Computed values

formula & symmetry & case & functional & remark & result & observed \\
\hline
monoclinic ordered ZnS0.5Se0.25Te0.25 & Pm, #6 & - & DFT (LDA) & - & orientationally averaged effective hole mass (harmonic average) 0.294 mₑ & - \\
cubic SnLiIn & F-43m, #216 & - & DFT-r2SCAN & - & volume 22.8 Å³/atom & volume = 24.80 Å³/atom (diffraction) \\
Nb2MoRu4Ag & P4/mmm & - & DFT-HSE06 & - & enthalpy of formation -0.08 eV/atom & - \\
tetragonal CdPb6Te7 & I4/mmm, #139 & - & r2SCAN+rVV10 & - & me* 0.18 mₑ & - \\
tetragonal Tl2CuPS2 & I-4m2, #119 & - & DFT-r2SCAN & metallic, and in good metals electrons carry most of the heat; the lattice part leaves out scattering by electrons, so may be too high & lowest zone-center optical phonon frequency (negative if imaginary) 31.79 cm-1; κl,avg (300 K) 4.673 W/(m·K); lattice thermal conductivity perpendicular to the c axis at 300 K 5.545 W/(m·K); average κL at 300 K (isotopically pure) 4.691 W/(m·K) & - \\
tetragonal osmium disilicide & P4/mmm, #123 & - & DFT (LDA) & - & D(E) averaged from about 0.2 eV below to about 0.2 eV above EF 0.212 states/eV per atom; G_VRH 102.1 GPa; E_VRH 263.4 GPa; elastic stiffness constant C11 396.6 GPa; elastic stiffness constant C12 97.67 GPa; elastic stiffness constant C13 108.3 GPa & - \\
ScGaWO6 & P-31c & - & DFT (LDA) & doubtful: it includes the strain energy of another functional's geometry & enthalpy of formation -2.74 eV/atom & - \\
orthorhombic ZnPd4La & Cmmm, #65 & - & DFT-r2SCAN & - & distance from zinc to the furthest atom in its first coordination sphere 2.644 Å & - \\
delafossite PdCoO2 & R-3m & - & PBEsol+DMFT & - & largest local d moment surviving at long times in the paramagnet 0.054 μB; largest equal-time local magnetic moment of any d shell 1.033 μB; quasiparticle mass enhancement 1.228 & - \\
cubic BiNb3 & Pm-3n, #223 & - & DFT-r2SCAN & - & highest Γ-point phonon frequency of the simulation cell 210.8 cm-1; VRH Poisson's ratio 0.314; longitudinal acoustic velocity (polycrystalline average) 5.001 km s⁻¹; S-wave velocity of the polycrystalline material 2.602 km s⁻¹; Debye temperature ΘD from the average sound velocity 323.9 K & - \\
trigonal magnesium oxide & P3m1, #156 & - & PET-OMat-S (machine-learned potential) & - & lowest zone-center optical phonon frequency (negative if imaginary) 85.32 cm-1 & - \\
orthorhombic MnCa2O3 & Immm, #71 & same cell size and shape as Ca2CuO3 & PBEsol+DMFT & - & largest local d moment surviving at long times in the paramagnet 4.094 μB; largest equal-time local magnetic moment of any d shell 4.201 μB & - \\
cubic Cr7Ge & Pm-3, #200 & under biaxial strain of +1% in the (001) plane & DFT-r2SCAN & - & D(E) averaged from about 0.2 eV below to about 0.2 eV above EF 0.773 states/eV per atom; E(ε) − E(0) 3.960 meV atom⁻¹; mean biaxial stress (tension positive) 5.298 GPa & - \\
trigonal AlGa7N5As3 & P3m1, #156 & under biaxial strain of -3% in the (0001) plane & HSEsol & - & theoretical bandgap energy 0.00 eV & - \\
MgSc2In & Fm-3m & - & DFT-PBEsol & - & enthalpy of formation -0.33 eV/atom & - \\
trigonal RuBaAsO6 & P312, #149 & - & PBEsol+SOC & not the ground state & total magnetic moment per atom 0.30 μ_B/atom & - \\